DFT results

YAlN2 (P3m1) by revTPSS => calculated band gap 1.74 eV
wurtzite BN by PET-OMAD-S (machine-learned potential) => K_0 365 GPa [experiment: bulk modulus = 400 GPa (wurtzite, 300 K)]
rock-salt TiC (Fm-3m), +2.25% shear strain between [110] and [001] by DFT-PBEsol => lowest zone-centre optic mode frequency (negative when imaginary) 527.8 cm^-1, dimensionless electron–phonon coupling λ_el-ph 0.193, electron mean free path λ (300 K) 22.47 nm
RuNbN (P4/nmm) by DFT-PBEsol => crystal density 9.274 g cm⁻³, average nearest-neighbour interatomic distance 2.035 Å, cell parameter a 2.973 Å, c 8.425 Å, Ru-site bond length averaged over the 5 nearest neighbours 2.136 Å
FeSi-type PtAl, under an applied pressure of 5 GPa by PET-OMAD-S (machine-learned potential) => longitudinal wave speed c_L in a polycrystal 4.885 km/s, S-wave velocity of the polycrystalline material 2.449 km/s, Debye temperature derived from elastic moduli 339.0 K
ScPb3Se4 (Pm-3m) by vdW-DF-cx (remark: doubtful: it includes the strain energy of another functional's geometry) => alloy formation enthalpy from the Fm-3m parent compounds ScSe and PbSe 165.3 meV atom⁻¹
CsCl-type ZrRu, +3% (001) biaxial strain by PET-MAD-S 1.6 (machine-learned potential) => volume 18.4 Å³ per atom [experiment: unstrained ZrRu (Pm-3m): volume = 17.21 Å³/atom (diffraction)]
IrCu (P4/mmm) by DFT-PBE => volume 13.4 Å³ per atom
NaYSe2 (R-3m), ε_biax = -2.4% in the (0001) plane, all other strains zero by DFT-PBE => calculated band gap 1.57 eV
cristobalite-type BAsO4, under an applied pressure of 2.5 GPa by DFT-PBEsol => lowest zone-centre optic mode frequency (negative when imaginary) 217.3 cm^-1, direction-averaged lattice contribution to the thermal conductivity at 300 K 36.46 W/(m·K), κ_ph(300 K) perpendicular to the c axis 37.85 W/(m·K), c-axis lattice thermal conductivity at 300 K 33.70 W/(m·K), isotropic average of the lattice thermal conductivity tensor at 300 K in the absence of isotopic disorder 36.57 W/(m·K)
rock-salt ScSb (Fm-3m) by DFT (r2SCAN) => electronic DOS in a window of about ±0.2 eV centered on the Fermi energy 0.145 states/eV per atom
ZrTi3N2 (Amm2) by PBE+SOC => electronic DOS in a window of about ±0.2 eV centered on the Fermi energy 0.492 states/eV per atom
RuTaAl2 (I4/mmm) by DFT-PBEsol => stiffness matrix element C13 157.0 GPa, stiffness matrix element C33 206.7 GPa, stiffness matrix element C44 80.31 GPa, Drude plasma energy ħω_p averaged over directions 5.918 eV, ω_p (basal plane) 5.812 eV, Drude plasma frequency for light polarized along c 6.125 eV
L12 Ni3Ge (Pm-3m), at 12 GPa by DFT-PBE => volume 10.8 Å³ per atom
hexagonal Ni3Sn by DFT-PBEsol => bulk resistivity at room temperature 10.9 μΩ cm [experiment: resistivity = 6.5 μΩ cm (single crystal, 300 K, resistivity with current along c)]
MgGeN2 (R-3m) by SCAN => electron effective mass 0.41 m0
YAg (R-3m) by DFT (LDA) => volume 22.1 Å³ per atom [experiment: YAg (Pm-3m): volume = 23.52 Å³/atom (diffraction)]
InBNP (P3m1) by DFT-PBEsol => E_form -0.20 eV atom⁻¹
NaCl by DFT (r2SCAN) => electron effective mass 0.40 m0
zinc-blende AlP (F-43m), +2.4% biaxial strain in the (001) plane, other dimensions held by DFT-PBEsol => average nearest-neighbour interatomic distance 2.406 Å, minimum distance from P to its nearest neighbors 2.406 Å, maximum first-shell bond length around phosphorus 2.406 Å
Li5Zn2 (R-3m) by DFT-PBEsol => E_form -0.09 eV atom⁻¹
KLiS (P4/nmm) by DFT-PBEsol => cell parameter a 4.272 Å, c 6.911 Å, crystal density 2.057 g cm⁻³, average nearest-neighbour interatomic distance 2.727 Å, average distance from S to its 4 nearest neighbors 2.502 Å [experiment: a = 4.318, c = 6.962 Å (X-ray diffraction)]
TiWAl2 (P4/mmm), keeping the TiCuAl2 lattice by DFT (r2SCAN) (remark: without LO-TO splitting) => top zone-centre optical mode 402 cm^-1
TiVC2 (P4/mmm) by DFT-PBE => electronic DOS in a window of about ±0.2 eV centered on the Fermi energy 0.434 states/eV per atom, ⟨v_F⟩ 4.252 10⁵ m/s
InGaN2 (R-3m), on the lattice of ScGaN2 by DFT (r2SCAN) (remark: doubtful) => hole effective mass (harmonic mean over directions) 0.599 m0
B2AsN (P-4m2) by DFT-PBEsol => crystal density 4.848 g cm⁻³, average nearest-neighbour interatomic distance 1.773 Å, average distance from N to its 4 nearest neighbors 1.704 Å, average distance from As to its 4 nearest neighbors 1.981 Å
In2S3 (R-3c) by DFT-PBEsol (remark: without LO-TO splitting) => top zone-centre optical mode 334 cm^-1 [experiment: In2S3 (tetragonal defect spinel, I41/amd): highest zone-centre phonon = 367 cm⁻¹ (Raman scattering)]
4H-Ag (P6_3/mmc) by EAM (force field) => volume 17.1 Å³ per atom [experiment: volume = 18.04 Å³/atom (diffraction)]
wurtzite ZnO (P63mc) by PBE+D3(BJ) => calculated E_g^dir 0.803 eV [experiment: band gap = 3.37 eV (powder, 10 K, photoluminescence)]
B2 CaCd (Pm-3m) by PET-MAD-S 1.6 (machine-learned potential) => volume 27.7 Å³ per atom
CdHgSe2 (P-4m2) by hybrid DFT (HSE06) => calculated E_g^dir 0.349 eV
minrecordite (CaZnC2O6) by PET-OMat-S (machine-learned potential) => volume 11.2 Å³ per atom